[DFT (r2SCAN)] CoNi2Cu2 (R3m, #160), +1.5% biaxial strain parallel to (0001): volume = 11.1 Å³ per atom
[DFT-PBEsol] AgCuO (Cmme): volume = 14.6 Å³ per atom
[MACE-MPA-0 (machine-learned potential)] Mo6CuPt (Pm-3): longitudinal speed of sound in a polycrystal = 6.016 km/s, transverse speed of sound in a polycrystal = 2.699 km/s, elastic Debye temperature = 363.9 K
[PET-MAD-S 1.6 (machine-learned potential)] C54 TiSi2 (Fddd, #70), uniaxial strain ε = -2.4% along [010]: energy relative to the unstrained cell = 7.017 meV/atom, uniaxial stress, positive in tension = -6.984 GPa
[SevenNet-l3i5 (machine-learned potential)] InGaAlSb3 (P3m1): shear modulus (Hill average) = 15.35 GPa, Young's modulus (Hill average) = 40.12 GPa, elastic constant C11 = 58.89 GPa, elastic constant C12 = 25.35 GPa, elastic constant C13 = 21.16 GPa, elastic constant C33 = 58.53 GPa
[DFT (r2SCAN)] Ti2CdSi (I4/mmm, #139): formation energy = -0.26 eV per atom
[SevenNet-l3i5 (machine-learned potential)] Bi2CTe (Cm, #8): lowest optical phonon at the zone centre (negative if imaginary) = 55.86 cm⁻¹
[DFT-PBEsol] MgCeLuGe2 (Cmmm, #65): volume = 21.7 Å³ per atom
[DFT (LDA)] InTlSe2 (I4/mcm): lattice constant a = 7.558 Å, lattice constant c = 6.925 Å, density = 8.012 g/cm³, mean distance to the nearest neighbour = 2.856 Å, shortest distance from In to its first shell of neighbours = 3.233 Å, longest distance from In to its first shell of neighbours = 3.779 Å [lab value: a = 8.064, c = 6.833 Å (diffraction), density = 7.18 g/cm³ (tetragonal, single crystal, 293 K)]
[DFT-PBEsol] TaNbAl6 (Cmmm, #65), -2.25% biaxial strain parallel to (010): longest distance from Al to its first shell of neighbours = 2.851 Å, strain normal to the (010) plane = 0.827 %
[LAK] B2 CoHf (Pm-3m) (remark: not the ground state): volume = 16.7 Å³ per atom [lab value: volume = 15.84 Å³/atom (diffraction)]
[WC] InAl3P4 (R3m, #160), +0.75% biaxial strain parallel to (10-10) (remark: doubtful): mean electron effective mass = 0.34 electron masses